Simulation summary

crystal & space group & system & lab value & theory & remark & computed band gap E$_g$ [eV] \\
\hline
TiWN$_2$ & I4$_1$/amd & - & - & HSE06 & - & 0.0 \\
Hf$_2$RuRh & P4/mmm & - & - & HSE06 & - & 0.0 \\
rutile VO2 & P42/mnm & - & VO2 (phase not stated): band gap 0.67 eV (semiconducting state, below transition) & LDA (VWN) & - & 0.0 \\
r-BN & R3m & - & optical gap 5.95 eV (3-layer polytype, 8 K, micro-photoluminescence) & rMGGAC & - & 5.1 \\
Sc7In & Fm-3m & - & - & AM05 & - & 0.0 \\
Ba2SrZn2 & P-3m1 & - & - & HISS+SOC & - & 0.0 \\
alpha-PbO2-type GeO$_2$ & - & +5.4% shear strain between [001] and [010] & unstrained GeO2 (rutile, P42/mnm): band gap 4.6 eV (single crystal, spectroscopic ellipsometry) & DD-r2SCANH & - & 5.3 \\
CSi3 & P-6m2 & - & - & rMS-RPBEl & - & 0.0 \\
RbLiMgCl$_4$ & I4mm & - & - & HSE06 & - & 5.4 \\
RbSnH & P21/m & on the lattice of KSnH & - & HISS+SOC & - & 1.2 \\
AuInTe$_4$ & C2/m & +1.5% biaxial strain in the (001) plane & - & PBEsol & - & 0.0 \\
Cd2ThS4 & Cmmm & on the lattice of Ca2ThS4 & - & DD-RSH-CAM+SOC & - & 1.4 \\
InAl$_5$As$_3$P$_3$ & P3m1 & -3% biaxial strain in the (0001) plane & - & LDA & - & 0.2 \\
MgZn2In2Se6 & P1 & +2% biaxial strain in the (100) plane & - & revPBE0 & - & 2.6 \\
M-fergusonite LuNbO$_4$ & - & +1% biaxial strain in the (001) plane & - & PBEsol0+SOC & - & 6.0 \\
Co4Pt & Immm & on the lattice of Co4Ni & - & HSEsol & doubtful: the cell isn't fully relaxed & 0.0 \\
Ga$_3$Al$_2$N$_3$Sb$_2$ & R3m & - & - & LDA & - & 0.0 \\
Cr4Ru & I4/m & - & - & HSE06 & - & 0.0 \\
YCoIn$_2$ & Cmcm & - & - & HSE06 & - & 0.0 \\
Mg5Pt3 & Cmmm & - & - & PBEsol & - & 0.0 \\
B$_2$NP & P$\bar{4}$m2 & +3% biaxial strain in the (110) plane, other dimensions held & - & evGW0@r2SCAN & - & 2.1 \\
AlNbO4 & P2/c & +1% biaxial strain in the (100) plane & - & HSE06 & - & 4.7 \\
HfAu$_3$ & I4/mmm & - & - & HISS & - & 0.0 \\
CaCd$_2$Zn$_2$Te$_5$ & R3m & -1.5% uniaxial strain along [0001] & - & RS-DDH & - & 1.6 \\